Simulation summary

We ran r²SCAN on MnTe [P63/mmc] and found that its highest spin moment of any atom is 4.029 μB. Experiment gives it an ordered moment of 4.62 μB (single crystal, for Mn, 2 K, single-crystal neutron diffraction).
When HfZrSi$_2$O$_8$ [I-4m2, No. 119] ((110) plane strained biaxially by -3%) is calculated with GGA-PBEsol, the effective mass of electrons is 1.61 m_0.
We ran r²SCAN on fcc nickel and found that its magnetic moment is 0.73 Bohr magnetons per atom. In experiments on Ni (Fm-3m), the saturation moment per atom is 0.606 μB (extrapolated to 0 K).
We ran r²SCAN on NaTe$_2$O$_6$ [Fd-3m, No. 227] (remark: without LO-TO splitting) and found that its top zone-centre optical mode is 606 cm-1.
When HZO (HfZrO$_4$) [Pc, No. 7] (+1% strain applied along the [001] axis) is calculated with GGA-PBE, the hole eff. mass (directional harmonic avg.) is 1.905 m_0, the E$_{strain}$ is 0.839 meV per atom and the uniaxial tensile stress (negative in compression) is 2.601 GPa.
When BAl2P2As [Imm2] is calculated with HSE06@PBE, the calculated smallest direct gap is 1.586 eV.
We ran GGA-PBE on NdRuO3 [Pm-3m] and found that its cell volume per atom is 12.4 Å3/atom.
We ran MACE-MPA-0 (machine-learned potential) on V$_3$InO$_6$ [R3, No. 146] (remark: doubtful) and found that its Voigt–Reuss–Hill shear modulus is 11.90 GPa, its Young's modulus (Voigt–Reuss–Hill average) is 32.84 GPa, its C$_{11}$ is 108.1 GPa, its C$_{12}$ is 74.50 GPa, its C$_{13}$ is 22.78 GPa and its C$_{33}$ is 39.38 GPa.
When HfSi$_2$N$_4$ [R3m, No. 160] is calculated with GGA-PBEsol, the minimum optical phonon frequency ω$_{min}$ at the Γ point (imaginary modes negative) is 118.7 cm-1 and the direction-averaged optical dielectric constant is 7.337.
When CuTiN$_2$ [P6$_3$/mmc, No. 194] is calculated with GGA-PBE, the calculated band gap is 0.00 eV.
We ran GGA-PBEsol on LiMnSnO$_4$ [Pmc2$_1$, No. 26] ((001)-layered antiferromagnetic order) and found that its highest spin moment of any atom is 3.598 μB and its energy difference ΔE with respect to the ferromagnetically initialised state is 6.51 meV per Mn atom.
We ran GGA-PBEsol on Mn$_2$Zn$_2$N [Cmmm, No. 65] (remark: not the ground state) and found that its mass per unit volume is 7.558 g/cc, its average distance from each atom to its closest neighbor is 1.990 Å, its a is 5.261 Å, its lattice parameter b is 7.848 Å, its unit-cell edge length c is 2.710 Å and its average Zn-site bond length (first coordination sphere) is 2.166 Å.
When MnPtNi$_6$ [P4/mmm, No. 123] is calculated with revTPSS, the magnetic moment is 0.91 Bohr magnetons per atom.
We ran EAM (force field) on PdAu [R-3m, No. 166] ((0001) plane strained biaxially by +0.8%) and found that its minimum optical phonon frequency ω$_{min}$ at the Γ point (imaginary modes negative) is 71.44 cm-1.
We ran RPBE on HfZr$_3$O$_8$ [P-4m2, No. 115] (remark: doubtful: it includes the strain energy of another functional's geometry) and found that its formation energy per atom is -3.22 eV per atom.
We ran LDA on ZrMoN2 [R-3m] and found that its N(E) within ~0.2 eV of E$_F$ is 0.549 states/eV per atom and its average Fermi velocity is 4.765 10⁵ m/s.
When CoAl$_3$ [Pm-3m, No. 221] is calculated with r²SCAN, the N(E) within ~0.2 eV of E$_F$ is 0.328 states/eV per atom.
We ran PET-OMat-S (machine-learned potential) on Ba2Hg3As2O2 [I4/mmm] and found that its cell volume per atom is 23.2 Å3/atom.
We ran GGA-PBE on Ca$_2$ZnN$_2$ [I4/mmm, No. 139] (remark: without LO-TO splitting) and found that its top zone-centre optical mode is 657 cm-1.
We ran r²SCAN+rVV10 on AlB$_2$N$_3$ [R32, No. 155] (P = 0.5 GPa) and found that its hole eff. mass (directional harmonic avg.) is 0.904 m_0.
When GeSi$_2$O$_6$ [C222, No. 21] is calculated with rSCAN, the calculated band gap is 5.27 eV.
When HfSnSi$_2$O$_8$ [I-4m2, No. 119] ((110) plane strained biaxially by -2%) is calculated with GGA-PBEsol, the a is 6.557 Å, the unit-cell edge length c is 5.885 Å, the mass per unit volume is 6.325 g/cc, the average distance from each atom to its closest neighbor is 1.702 Å, the distance from hafnium to the closest atom in its first coordination shell is 2.096 Å and the longest center-to-vertex distance in the Hf coordination polyhedron is 2.212 Å.
When SnSi$_2$CGe$_2$ [P3m1, No. 156] (uniaxial [0001] strain of -3%, laterally clamped) is calculated with PET-OMat-S (machine-learned potential), the E$_{strain}$ is 8.919 meV per atom and the uniaxial tensile stress (negative in compression) is -5.022 GPa.
When a two-dimensional structure of Bi$_5$SbSeTe$_8$ (under an in-plane biaxial strain of -1%) is calculated with r²SCAN, the effective mass of electrons is 0.12 m_0.
When B2 LaMg ((110) plane strained biaxially by +1%) is calculated with r²SCAN, the cell volume per atom is 32.0 Å3/atom. In the lab, unstrained LaMg (Pm-3m) shows a volume of 31.05 Å³/atom (diffraction).
When HfMoSe3Te [P3m1] is calculated with GGA-PBE, the N(E) within ~0.2 eV of E$_F$ is 0.348 states/eV per atom.
When InAlP$_2$ [P3m1, No. 156] (under biaxial strain of +1% in the (0001) plane, other dimensions fixed) is calculated with GGA-PBE, the minimum optical phonon frequency ω$_{min}$ at the Γ point (imaginary modes negative) is 48.21 cm-1.
When SnSi$_4$ [R3m, No. 160] is calculated with WC, the calculated band gap is 0.00 eV.
We ran r²SCAN on Li2TiO3 [C2/c] (remark: doubtful) and found that its hole eff. mass (directional harmonic avg.) is 1.294 m_0.
When SrBiO2I [Cmcm] (-1% uniaxial strain along [100]) is calculated with PET-OMAD-S (machine-learned potential), the E$_{strain}$ is 0.579 meV per atom and the uniaxial tensile stress (negative in compression) is -0.835 GPa.
When KI [P63/mmc] (at 1 GPa) is calculated with GW (G0W0@PBE), the calculated smallest direct gap is 6.137 eV. Experiment gives KI (rocksalt, Fm-3m) at ambient pressure a band gap of 6.0 eV.
When BiAs$_3$Se$_2$Te$_4$ [Imm2, No. 44] is calculated with BLYP, the calculated band gap is 0.00 eV.